Relaxed structures from a DFT study of Co on Ga's site in GaAs (F-43m)

They can include metastable forms and reference structures, such as a clean host or a free molecule. Learned potentials proposed many of the starting structures, and made any amorphous part.

A periodic cell (As27CoGa26, charge -2, net moment 2 μB), relaxed in DD-RSH-CAM:
54
Lattice="-8.502 0 8.502 0 8.502 8.502 -8.502 8.502 0" pbc="T T T"
As -7.081 7.084 4.24
As -9.922 9.929 4.248
As -4.252 4.254 4.251
Ga -5.669 5.674 5.677
Ga -8.497 8.503 5.662
Ga -11.324 11.348 5.682
As -7.083 4.238 7.082
As -9.917 7.089 7.089
As -4.234 7.084 7.085
As -12.759 9.928 7.083
As -7.077 9.927 7.082
As -9.911 12.781 7.093
Ga -8.499 5.656 8.505
Ga -11.342 8.503 8.508
Ga -5.659 8.491 8.497
Ga -14.176 11.33 8.536
Ga -8.501 11.33 8.502
Ga -11.322 14.166 8.536
Co -8.502 16.995 8.502
As -9.923 4.239 9.922
As -12.765 7.084 9.922
As -7.084 7.09 9.92
As -15.591 9.921 9.916
As -9.922 9.927 9.927
As -4.25 9.93 9.917
As -12.752 12.753 9.924
As -7.093 12.785 9.908
As -9.928 15.599 9.921
Ga -11.328 5.675 11.336
Ga -14.185 8.524 11.323
Ga -8.506 8.493 11.345
Ga -16.972 11.329 11.33
Ga -5.681 11.349 11.321
Ga -14.169 14.151 11.338
Ga -8.532 14.182 11.322
Ga -11.332 16.989 11.329
Ga -11.342 11.318 11.353
As -9.919 7.086 12.77
As -12.751 9.897 12.756
As -7.085 9.932 12.752
As -15.584 12.755 12.753
As -9.917 12.761 12.753
As -12.754 15.597 12.751
Ga -11.317 8.516 14.187
Ga -14.157 11.319 14.161
Ga -8.536 11.329 14.177
Ga -16.971 14.167 14.182
Ga -11.335 14.161 14.168
Ga -14.177 16.989 14.171
As -9.916 9.921 15.589
As -12.752 12.759 15.587
As -15.585 15.6 15.577
Ga -11.327 11.329 16.969
Ga -14.184 14.182 16.971

A periodic cell (As27CoGa26, charge -4), relaxed in DD-RSH-CAM with forces of up to 0.10 eV/Å left:
54
Lattice="-8.502 0 8.502 0 8.502 8.502 -8.502 8.502 0" pbc="T T T"
Ga -2.817 5.641 2.85
As -7.079 7.083 4.233
As -9.917 9.921 4.242
As -4.249 4.24 4.261
Ga -5.679 5.643 5.674
Ga -8.485 8.484 5.66
Ga -11.321 11.308 5.692
As -7.088 4.232 7.087
As -9.915 7.091 7.091
As -4.235 7.085 7.075
As -12.763 9.912 7.1
As -7.079 9.951 7.073
As -9.919 12.779 7.092
Ga -8.492 5.635 8.513
Ga -11.336 8.477 8.53
Ga -5.658 8.492 8.482
Ga -8.493 11.336 8.509
Ga -14.207 11.285 8.565
Ga -11.317 14.182 8.558
As -9.864 15.649 9.841
As -9.911 4.236 9.932
As -12.758 7.078 9.94
As -7.082 7.11 9.914
As -15.634 9.847 9.875
As -9.919 9.942 9.931
As -4.238 9.926 9.911
As -12.762 12.754 9.912
As -7.08 12.786 9.92
Ga -14.193 8.532 11.316
Ga -16.932 11.288 11.317
Ga -5.676 11.334 11.326
Ga -14.167 14.16 11.337
Ga -8.556 14.215 11.296
Ga -11.295 16.964 11.295
Ga -8.505 8.485 11.356
Ga -11.343 11.329 11.354
As -12.758 9.921 12.746
As -9.91 12.774 12.746
As -12.756 15.609 12.745
As -9.922 7.09 12.782
As -7.08 9.927 12.765
As -15.601 12.778 12.752
Ga -14.157 11.337 14.149
Ga -11.329 8.532 14.181
Ga -8.556 11.318 14.179
Ga -16.944 14.197 14.216
Ga -11.34 14.177 14.159
Ga -14.203 16.962 14.209
As -9.914 9.9 15.594
As -12.745 12.768 15.587
As -15.629 15.648 15.665
Co -8.541 8.565 16.954
Ga -11.314 11.326 16.958
Ga -14.184 14.202 16.961

A periodic cell (As27CoGa26, charge -3, net moment 1 μB), relaxed in DD-RSH-CAM:
54
Lattice="-8.502 0 8.502 0 8.502 8.502 -8.502 8.502 0" pbc="T T T"
As -4.249 4.247 4.248
As -7.08 7.077 4.222
As -9.916 9.914 4.231
Ga -5.673 5.664 5.673
Ga -8.485 8.484 5.655
Ga -11.317 11.323 5.679
As -7.074 4.225 7.079
As -9.916 7.076 7.084
As -4.221 7.081 7.074
As -12.765 9.915 7.081
As -7.074 9.934 7.076
As -9.912 12.785 7.084
Co -8.513 0.09 8.483
Ga -8.491 5.63 8.506
Ga -11.346 8.483 8.513
Ga -5.644 8.492 8.491
Ga -8.492 11.342 8.503
Ga -14.186 11.3 8.557
Ga -11.299 14.2 8.562
As -9.918 4.224 9.924
As -12.774 7.074 9.921
As -7.078 7.09 9.915
As -15.598 9.883 9.902
As -9.919 9.93 9.921
As -4.226 9.921 9.919
As -12.744 12.754 9.903
As -7.082 12.789 9.916
As -9.858 15.646 9.857
Ga -11.323 5.66 11.328
Ga -14.183 8.533 11.317
Ga -16.94 11.3 11.315
Ga -5.679 11.332 11.318
Ga -14.156 14.15 11.34
Ga -8.565 14.206 11.298
Ga -11.298 16.941 11.3
Ga -8.5 8.491 11.351
Ga -11.344 11.33 11.351
As -12.748 9.903 12.746
As -9.918 7.079 12.774
As -7.076 9.92 12.772
As -15.592 12.754 12.753
As -9.9 12.752 12.75
As -12.748 15.596 12.751
Ga -11.319 8.533 14.175
Ga -14.144 11.33 14.152
Ga -8.545 11.313 14.185
Ga -16.931 14.198 14.2
Ga -11.338 14.151 14.16
Ga -14.198 16.941 14.202
As -9.915 9.9 15.583
As -12.748 12.753 15.598
As -15.64 15.645 15.643
Ga -14.2 14.204 16.936
Ga -11.313 11.313 16.953

A periodic cell (As27CoGa26, charge -3, net moment 1 μB), relaxed in DD-RSH-CAM:
54
Lattice="-8.502 0 8.502 0 8.502 8.502 -8.502 8.502 0" pbc="T T T"
As -4.248 4.25 4.247
As -7.077 7.089 4.233
As -9.913 9.919 4.248
Ga -11.322 5.648 5.676
Ga -5.67 5.658 5.667
Ga -8.485 8.484 5.665
Ga -11.319 11.328 5.677
As -7.076 4.24 7.077
As -9.909 7.088 7.09
As -4.236 7.086 7.072
As -12.751 9.92 7.083
As -7.075 9.929 7.075
As -9.913 12.778 7.084
Ga -8.49 5.638 8.507
Ga -11.335 8.484 8.511
Ga -5.656 8.492 8.493
Ga -14.174 11.317 8.533
Ga -8.496 11.336 8.499
Ga -11.316 14.178 8.531
As -9.917 4.236 9.92
As -12.763 7.084 9.92
As -7.081 7.091 9.913
As -15.587 9.914 9.911
As -9.922 9.928 9.921
As -4.245 9.925 9.912
As -12.752 12.757 9.913
As -7.089 12.78 9.909
As -9.907 15.605 9.91
Ga -11.327 5.654 11.327
Ga -14.179 8.514 11.32
Ga -8.502 8.492 11.34
Ga -16.963 11.314 11.328
Ga -11.336 11.331 11.348
Ga -5.675 11.338 11.321
Ga -14.16 14.158 11.337
Ga -8.525 14.177 11.32
Ga -11.321 16.981 11.326
As -12.752 9.909 12.744
As -15.582 12.757 12.745
As -9.922 7.084 12.759
As -7.084 9.927 12.751
As -9.915 12.761 12.753
As -12.743 15.593 12.756
Ga -11.319 8.522 14.175
Ga -14.151 11.33 14.16
Ga -8.528 11.326 14.176
Ga -16.966 14.176 14.18
Ga -14.175 16.982 14.177
As -9.918 9.921 15.58
As -12.748 12.758 15.586
As -15.589 15.603 15.591
Co -8.506 8.51 16.991
Ga -11.322 11.324 16.97
Ga -14.182 14.174 16.973

A periodic cell (As27CoGa26, charge +2, net moment 2 μB), relaxed in DD-RSH-CAM with forces of up to 0.11 eV/Å left:
54
Lattice="-8.502 0 8.502 0 8.502 8.502 -8.502 8.502 0" pbc="T T T"
Ga -2.845 0.024 2.84
Ga -0.015 2.824 2.82
Ga -5.675 2.859 2.829
Ga -8.503 5.69 2.844
As -4.249 4.246 4.252
As -7.082 7.084 4.256
As -9.921 9.911 4.263
Ga -5.663 0.022 5.658
Ga -2.827 2.859 5.673
Ga -11.333 5.671 5.671
Ga -5.67 5.681 5.669
Ga -8.503 8.513 5.676
As -7.09 4.237 7.078
As -9.916 7.068 7.087
As -4.259 7.088 7.08
As -12.74 9.91 7.082
As -7.088 9.918 7.09
As -9.912 12.765 7.09
Ga -5.683 2.824 8.48
Ga -14.161 5.691 8.501
Ga -8.502 5.666 8.503
Ga -2.839 5.698 8.489
Ga -11.328 8.513 8.502
Ga -5.674 8.515 8.506
Ga -8.499 11.363 8.504
Co -8.497 16.975 8.506
As -9.924 4.237 9.917
As -12.745 7.083 9.921
As -7.088 7.071 9.917
As -15.568 9.893 9.94
As -9.913 9.918 9.916
As -4.259 9.916 9.92
As -12.761 12.731 9.909
As -7.086 12.766 9.916
As -9.945 15.567 9.958
Ga -11.333 5.682 11.337
Ga -5.676 5.67 11.328
Ga -14.16 8.528 11.345
Ga -8.498 8.516 11.332
Ga -11.328 11.351 11.331
As -9.921 7.088 12.748
As -7.084 9.916 12.747
As -15.597 12.732 12.745
As -12.748 9.92 12.756
As -9.909 12.733 12.762
As -12.754 15.574 12.752
Ga -8.507 5.698 14.165
Ga -11.332 8.538 14.175
Ga -8.514 11.321 14.187
Ga -14.176 11.351 14.177
As -9.918 9.883 15.588
As -12.741 12.73 15.596
As -15.55 15.568 15.562
Ga -11.32 11.322 16.999

A periodic cell (As27CoGa26), relaxed in DD-RSH-CAM with forces of up to 0.12 eV/Å left:
54
Lattice="-8.502 0 8.502 0 8.502 8.502 -8.502 8.502 0" pbc="T T T"
Ga -5.681 5.687 0.018
Ga -2.789 0.04 2.788
Ga -2.822 5.635 2.821
Ga -8.489 5.687 2.825
As -4.25 4.237 4.253
As -7.061 7.081 4.257
As -9.892 9.914 4.256
Ga -5.716 0.042 5.712
Ga -5.681 5.636 5.681
Ga -11.339 5.696 5.664
Ga -0.017 5.685 5.678
Ga -8.486 8.488 5.674
Ga -11.341 11.315 5.664
As -7.095 4.208 7.094
As -9.908 7.085 7.096
As -4.256 7.081 7.061
As -12.75 9.913 7.112
As -7.084 9.925 7.086
As -9.93 12.738 7.075
Co -8.497 0.058 8.505
Ga -8.501 5.643 8.502
Ga -2.82 5.688 8.482
Ga -11.33 8.488 8.518
Ga -5.672 8.489 8.488
Ga -14.174 11.322 8.542
Ga -8.501 11.342 8.503
As -9.834 15.606 9.835
As -9.907 4.209 9.91
As -12.747 7.081 9.943
As -7.095 7.086 9.91
As -15.588 9.855 9.928
As -9.919 9.925 9.919
As -4.254 9.916 9.894
As -7.076 12.744 9.931
As -12.747 12.779 9.921
Ga -5.661 5.697 11.338
Ga -8.517 8.49 11.332
Ga -16.961 11.328 11.339
Ga -11.333 11.35 11.333
Ga -5.663 11.321 11.338
Ga -14.147 8.519 11.36
As -9.942 7.08 12.747
As -7.11 9.919 12.747
As -9.923 12.781 12.746
As -12.749 9.94 12.756
As -15.578 12.782 12.76
As -12.753 15.631 12.755
Ga -11.352 8.52 14.153
Ga -14.17 11.35 14.175
Ga -8.546 11.326 14.168
As -9.913 9.858 15.587
As -12.757 12.783 15.584
As -15.672 15.603 15.667
Ga -11.333 11.324 16.962

A periodic cell (As27CoGa26, net moment 2 μB), relaxed in DD-RSH-CAM with forces of up to 0.10 eV/Å left:
54
Lattice="-8.502 0 8.502 0 8.502 8.502 -8.502 8.502 0" pbc="T T T"
Ga -2.815 0.014 2.814
As -7.077 7.083 4.242
As -4.251 4.239 4.252
As -9.91 9.916 4.251
Ga -5.688 0.016 5.687
Ga -11.338 5.685 5.665
Ga -5.67 5.671 5.667
Ga -8.493 8.498 5.664
Ga -11.326 11.341 5.675
As -7.082 4.24 7.083
As -9.915 7.086 7.09
As -4.243 7.081 7.076
As -12.751 9.918 7.092
As -7.081 9.921 7.082
As -9.915 12.763 7.09
Ga -8.501 5.659 8.502
Ga -2.838 5.679 8.518
Ga -11.341 8.499 8.511
Ga -5.663 8.498 8.493
Ga -14.185 11.331 8.528
Ga -8.502 11.343 8.502
Co -8.497 16.987 8.506
As -9.92 4.241 9.922
As -12.76 7.082 9.927
As -7.088 7.087 9.916
As -15.593 9.907 9.916
As -9.922 9.922 9.922
As -4.252 9.918 9.912
As -12.764 12.746 9.917
As -7.091 12.764 9.915
As -9.926 15.557 9.927
Ga -11.336 5.669 11.335
Ga -5.663 5.686 11.338
Ga -14.175 8.541 11.33
Ga -8.511 8.499 11.341
Ga -16.976 11.333 11.323
Ga -11.341 11.348 11.342
Ga -5.678 11.343 11.327
Ga -8.521 14.18 11.341
As -15.585 12.749 12.742
As -9.927 7.081 12.761
As -12.75 9.919 12.756
As -7.092 9.918 12.752
As -9.916 12.747 12.767
As -12.753 15.613 12.755
Ga -11.326 8.54 14.179
Ga -14.163 11.349 14.166
Ga -8.53 11.329 14.186
Ga -16.987 14.179 14.165
As -9.909 9.905 15.597
As -12.738 12.748 15.59
As -15.579 15.555 15.579
Ga -11.32 11.33 16.978
Ga -14.166 14.179 16.987

A periodic cell (As27CoGa26, charge +1, net moment 1 μB), relaxed in r2SCAN:
54
Lattice="-8.502 0 8.502 0 8.502 8.502 -8.502 8.502 0" pbc="T T T"
Ga -2.847 0.039 2.84
Ga -0.005 2.815 2.811
Ga -5.673 2.851 2.832
Ga -8.493 5.698 2.835
Ga -2.836 5.673 2.839
As -4.251 4.246 4.251
As -7.083 7.094 4.266
As -9.914 9.92 4.262
Ga -5.662 0.037 5.655
Ga -2.832 2.855 5.669
Ga -11.331 5.662 5.674
Ga -5.665 5.672 5.664
Ga -8.503 8.508 5.683
As -7.089 4.242 7.082
As -9.918 7.074 7.086
As -4.266 7.098 7.083
As -12.741 9.917 7.09
As -7.081 9.927 7.083
As -9.91 12.76 7.092
Ga -5.691 2.815 8.49
Ga -14.171 5.699 8.515
Ga -8.505 5.663 8.501
Ga -2.829 5.705 8.482
Ga -11.32 8.508 8.502
Ga -5.682 8.508 8.505
Ga -8.499 11.341 8.504
Co -8.494 16.947 8.51
As -9.922 4.241 9.917
As -12.735 7.093 9.92
As -7.089 7.074 9.915
As -15.638 9.797 9.869
As -9.919 9.927 9.923
As -4.258 9.924 9.91
As -12.754 12.745 9.919
As -7.089 12.759 9.915
As -9.879 15.65 9.894
Ga -5.677 5.666 11.327
Ga -14.164 8.515 11.342
Ga -8.498 8.508 11.324
Ga -11.334 11.346 11.336
As -9.92 7.098 12.742
As -7.095 9.924 12.748
As -12.752 9.928 12.753
As -15.587 12.744 12.753
As -9.916 12.748 12.752
As -12.751 15.561 12.753
Ga -8.514 5.704 14.172
Ga -11.332 8.528 14.175
Ga -14.169 11.345 14.172
Ga -8.519 11.316 14.193
As -12.752 12.746 15.59
As -15.612 15.649 15.627
As -9.852 9.796 15.653
Ga -11.313 11.315 16.993
